{"formula": "SrAl2S4", "sg": "Cccm", "xc": "HSE12", "calculated band gap [eV]": 5.33}
{"formula": "rock-salt indium(III) arsenide", "case": "uniaxial [110] strain of -1.5%", "experiment": "unstrained InAs (zincblende, F-43m): highest zone-centre phonon = 217.4 cm⁻¹ (300 K, polarized micro-Raman)", "xc": "GGA-PBEsol", "remark": "without LO-TO splitting", "highest zone-center phonon frequency [cm-1]": 128}
{"formula": "BeCd3S2Se2", "sg": "R3m", "xc": "PET-OMAD-S (machine-learned potential)", "bulk modulus [GPa]": 60}
{"formula": "ordered Ta₂Si₀.₂₅Ge₀.₇₅", "sg": "P422", "xc": "GGA-PBEsol", "formation energy [eV/atom]": -0.40}
{"formula": "HfTaAg", "sg": "P4/nmm", "xc": "r²SCAN", "density of states within about 0.2 eV of the Fermi level [states/eV per atom]": 0.802, "Drude plasma energy (mean over directions) [eV]": 4.683, "Drude plasma energy (in the basal plane) [eV]": 5.118, "Drude plasma energy (along c) [eV]": 3.662, "resistivity times mean free path, ρλ (mean over directions) [10⁻¹⁶ Ω m²]": 10.30, "resistivity times mean free path, ρλ (in the basal plane) [10⁻¹⁶ Ω m²]": 8.490}
{"formula": "MgScNO", "sg": "Pmma", "xc": "MACE-MPA-0 (machine-learned potential)", "lowest optical phonon at the zone centre (negative if imaginary) [cm⁻¹]": 129.3}
{"formula": "ScZrN₂", "sg": "P4/mmm", "case": "uniaxial [110] strain of -1%", "xc": "HSE", "calculated band gap [eV]": 0.00}
{"formula": "Ag₂InGaSeTe₃", "sg": "P1", "xc": "HSEsol", "calculated band gap [eV]": 1.08}
{"formula": "Ca₄Se₂BrCl₃", "sg": "Cm", "xc": "PET-OMAD-S+D3(BJ) (machine-learned potential)", "remark": "without LO-TO splitting", "highest zone-center phonon frequency [cm-1]": 275}
{"formula": "Ti₄AlSiN₂", "sg": "P6̄m2", "xc": "GGA-PBEsol", "lowest optical phonon at the zone centre (negative if imaginary) [cm⁻¹]": 114.2, "resistivity from phonons at 300 K (in the basal plane) [μΩ cm]": 16.78, "resistivity from phonons at 300 K (along c) [μΩ cm]": 46.61, "electron-phonon coupling constant λ": 0.315, "electrons' mean free path at 300 K [nm]": 6.673}
{"formula": "Y₂PdAg", "sg": "P4/mmm", "xc": "OFR2", "formation energy [eV/atom]": -0.59}
{"formula": "InGa2Al2As5", "sg": "Imm2", "xc": "r²SCAN", "volume [Å³/atom]": 23.9}